Computed values

Within MACE-MPA-0 (machine-learned potential), barium lanthanum ruthenium oxide (Ba2LaRuO6) [P-1, no. 2] is found to have a volume of 16.1 Å³/atom. When it is measured, the volume is 15.59 Å³/atom (diffraction).

Within PET-OMAD-S (machine-learned potential), Al3B5C [Amm2, no. 38] (biaxially strained by -3% in the (001) plane) is found to have a volume of 8.0 Å³/atom.

intermetallic AgNiCu2 [Cm, no. 8] was studied in EAM (force field) (remark: without LO-TO splitting), where its ω_max(Γ) equals 242 cm⁻¹.

Within GGA-PBE, high-temperature clinoenstatite (MgSiO3) [C2/c] is found to have an electron effective mass of 0.43 m₀.

AsGa2AlN4 [Pm, no. 6] was studied in LDA (remark: doubtful: it includes the strain energy of another functional's geometry), where its enthalpy of formation equals -0.57 eV per atom.

aluminum antimonide (AlSb) [R-3m, no. 166] (pressurized to 8 GPa) was studied in GGA-PBEsol, where its lowest zone-center optical phonon frequency (negative if imaginary) equals 85.44 cm⁻¹.

Within HSE03, a sheet of WMoTe4 is found to have an EA of 3.50 eV.

beryllium selenide (BeSe) [P6_3/mmc, no. 194] was studied in GFN1-xTB (tight binding), where its volume equals 15.1 Å³/atom.